Computed values

## Cd2Zn3S2Te3 (R3m, rhombohedral), biaxially strained by +0.8% in the (0001) plane
PBEsol results
average volume per atom: 26.9 Å3/atom

## MgAl2Se4 (I-42m, tetragonal)
r2SCAN results
average volume per atom: 25.2 Å3/atom

## Ga2AlIn4P7 (Imm2, orthorhombic)
PET-OMat-S (machine-learned potential) results
average volume per atom: 23.9 Å3/atom

## CuZnHgBS4 (I-4, tetragonal)
HSE06 results
average volume per atom: 18.0 Å3/atom

## Pt3Al (P-6m2)
MACE-MPA-0 (machine-learned potential) results
average volume per atom: 15.3 Å3/atom

## La2Al3Si (Pmm2)
HISS results
average volume per atom: 24.1 Å3/atom

## SrAuCuSi2 (I-4m2, tetragonal)
HSE12s+SOC results
average volume per atom: 18.6 Å3/atom

## BaMgSe2 (P4/mmm, tetragonal)
vdW-DF3-opt1 results
average volume per atom: 29.6 Å3/atom

## SrMgTiPt2 (I-4m2)
optB86b-vdW results
average volume per atom: 21.0 Å3/atom

## Nb4B2SnAs (P-6m2, hexagonal)
r2SCAN results
average volume per atom: 15.7 Å3/atom

## Mg2Y (P6/mmm, hexagonal)
PBEsol results
average volume per atom: 25.4 Å3/atom
experimental value: Mg2Y (P63/mmc): volume 25.47 Å³/atom (diffraction)

## Mg6NPAs2 (Fm-3m, cubic)
SevenNet-l3i5 (machine-learned potential) results
average volume per atom: 18.8 Å3/atom

## Ge2SiN4 (Imma, orthorhombic), biaxially strained by -1.5% in the (001) plane
PET-OMAD-S (machine-learned potential) results
average volume per atom: 9.2 Å3/atom

## fluorite CdF2 (Fm-3m, cubic)
PET-MAD-S 1.6 (machine-learned potential) results
average volume per atom: 13.0 Å3/atom
experimental value: volume 13.03 Å³/atom (diffraction)

## CuC2NH2Br (P-1), -2.4% biaxial strain in the (010) plane
r²SCAN+D4 results
average volume per atom: 13.2 Å3/atom
experimental value: unstrained CuC2NH2Br (P-1): volume 13.89 Å³/atom (120 K, diffraction)

## TaIr5 (Cmmm, orthorhombic), biaxially strained by +0.75% in the (001) plane
SevenNet-0 (machine-learned potential) results
average volume per atom: 15.1 Å3/atom

## Mg5Se2Te3 (I-4m2)
r2SCAN results
average volume per atom: 30.6 Å3/atom

## ordered GaP0.5Sb0.5 (R3m, rhombohedral), biaxially strained by +2.4% in the (0001) plane
LDA results
average volume per atom: 24.8 Å3/atom

## Ge5Si2C (P3m1, trigonal)
HSE06 results
average volume per atom: 19.3 Å3/atom

## Pd2Au3In3 (P-62m)
PBEsol results
average volume per atom: 18.0 Å3/atom

## NbW4MoC6 (P-6m2, hexagonal)
AM05 results
average volume per atom: 10.4 Å3/atom

## Ca6S5 (C2/m, monoclinic)
r²SCAN+D4 results
average volume per atom: 24.7 Å3/atom

## Sc3In3Ga2N8 (P2/m, monoclinic), biaxially strained by -1.2% in the (010) plane
r²SCAN+D3(BJ)+SOC results
average volume per atom: 11.1 Å3/atom

## BaPdZn2Ga (Imm2, orthorhombic), external pressure of 2 GPa
HSE06 results
average volume per atom: 21.4 Å3/atom